- CaIn2 (P63/mmc), +1.2% biaxial strain in the (0001) plane: DFT-PBEsol V/N 26.4 Å³/atom
- InS, 2D sheet, on the lattice of InSe: SevenNet-0 (machine-learned potential) (remark: without LO-TO splitting) ω_max(Γ) 267 1/cm
- monoclinic CoGaNa2O4 (#12): PET-OMat-S+D3(BJ) (machine-learned potential) V/N 9.9 Å³/atom
- wurtzite CSi: DFT-r2SCAN (remark: without LO-TO splitting) ω_max(Γ) 847 1/cm; vs experiment: CSi (3-layer polytype, F-43m): highest zone-centre phonon 795 cm⁻¹ (Raman)
- monoclinic GeHfN8Si3Sn (#6): DFT-PBE CBM effective mass 0.37 m_e
- tetragonal CN3Nb2Ta2 (#123): PET-OMat-S (machine-learned potential) G_Hill 98.07 GPa, E_Hill 265.1 GPa, elastic modulus C11 600.4 GPa, elastic modulus C12 142.4 GPa, elastic modulus C13 146.7 GPa, elastic modulus C33 602.6 GPa
- orthorhombic Hf2O8TiZr (#25): MACE-MPA-0 (machine-learned potential) E_f -3.44 eV per atom
- orthorhombic C2NbTa (#25): MACE-MPA-0 (machine-learned potential) G_Hill 87.64 GPa, E_Hill 240.7 GPa, νH 0.373, longitudinal sound velocity vl (polycrystalline) 6.409 km/s, transverse elastic wave velocity in the polycrystal 2.884 km/s, θD from the mean sound velocity 426.1 K
- monoclinic Ga3InN6Sc2 (#6), +1.5% biaxial strain in the (010) plane: DFT-PBEsol (remark: doubtful: the gap is so narrow that the bands may be inverted) mh* (harmonic average over directions) 0.515 m_e
- hexagonal Co3Rh (#187): WC near-Fermi-level density of states (DOS, window half-width ≈ 0.2 eV) 1.063 states/eV per atom, ⟨vF⟩ 3.042 10⁵ m/s, spin polarisation in the vicinity of the Fermi level -26.48 %, largest local spin magnetic moment μ_spin 1.714 μB
- monoclinic Cs2HfS3 (#11), -1.5% uniaxial strain along [001]: GLLB-SC CBM effective mass 0.82 m_e
- rhombohedral GePt4Si3 (#160): DFT-PBEsol density ρ 12.91 g/cc, mean nearest-neighbor separation 2.497 Å, lattice parameter a 6.963 Å, c 8.610 Å, mean Pt-site bond distance (CN = 13) 2.941 Å
- In4As3P (P-43m): DFT-PBEsol (remark: doubtful; without LO-TO splitting) ω_max(Γ) 294 1/cm
- orthorhombic As6Ca4Ga2Gd (#55): PBE+U net magnetization 0.54 μB per atom
- monoclinic Mo2Se7TeW2 (#6), -1% biaxial strain in the (001) plane: PBE+D3(BJ) E_strained − E_unstrained 2.914 meV atom⁻¹, half-trace of the in-plane stress tensor (compression negative) -2.230 GPa
- monoclinic MoS8Ta2W (#8): DFT (LDA) theoretical energy gap 0.00 eV